Simulation summary

## YZrNb<sub>2</sub>Ge<sub>2</sub> (space group P4mm)
r2SCAN results
volume: 19.9 Å^3/atom

## Er<sub>2</sub>AsO<sub>2</sub> (space group I4/mmm)
PBEsol results
volume: 17.2 Å^3/atom

## Ru<sub>2</sub>PtCu<sub>2</sub>Al<sub>3</sub> (space group Cmm2)
PBEsol results
volume: 13.4 Å^3/atom

## TiHf3B4 (space group Pmm2)
r2SCAN results
volume: 12.4 Å^3/atom

## HfNi<sub>2</sub>Cu<sub>3</sub> (space group Cmmm)
r2SCAN results
volume: 12.9 Å^3/atom

## ordered AlTlS<sub>0.5</sub>Se<sub>1.5</sub> (space group P3m1), -2% equibiaxial strain in (0001)
r2SCAN results
volume: 22.4 Å^3/atom

## LaPd<sub>4</sub>Pt (space group Cmmm)
PBEsol results
volume: 18.0 Å^3/atom

## PdAgO<sub>2</sub> (space group Pmmm), -2% equibiaxial strain in (001)
MACE-MPA-0 (machine-learned potential) results
volume: 13.7 Å^3/atom

## HgPb<sub>2</sub>I<sub>3</sub>Cl (space group Cm)
MACE-MPA-0 (machine-learned potential) results
volume: 54.3 Å^3/atom

## PtAs2 (space group C2/c)
PET-OMAD-S (machine-learned potential) results
volume: 19.9 Å^3/atom
measured: PtAs2 (Pa-3): volume = 17.70 Å³/atom (diffraction)

## L21 TaNi<sub>2</sub>Ga
r2SCAN+rVV10 results
volume: 12.9 Å^3/atom
measured: volume = 13.05 Å³/atom (diffraction)

## CsBe4P3 (space group P4/mmm), -1% uniaxial strain along [100]
LAK results
volume: 17.2 Å^3/atom

## Al<sub>3</sub>Ge (space group Fm-3m)
r2SCAN+rVV10 results
volume: 16.8 Å^3/atom

## NaAg<sub>3</sub>ZrSe<sub>4</sub> (space group P-43m), -2% equibiaxial strain in (111)
LDA results
volume: 25.5 Å^3/atom

## Sr<sub>2</sub>CdO<sub>3</sub> (space group P-3m1)
LDA results
volume: 14.7 Å^3/atom

## Hf<sub>3</sub>ZrCN<sub>3</sub> (space group Pmm2)
PET-OMAD-S (machine-learned potential) results
volume: 11.7 Å^3/atom